AlO(OH) (Pmn21); revPBE; rigidity modulus μ of the isotropic aggregate 117 GPa; tensile modulus (isotropic) 271 GPa; Poisson's ratio of a randomly oriented polycrystal 0.156; elastic tensor component C11 380 GPa; elastic tensor component C12 61.5 GPa; elastic tensor component C13 97.1 GPa [experimental value: shear modulus = 145.2 GPa (single crystal, Brillouin scattering)]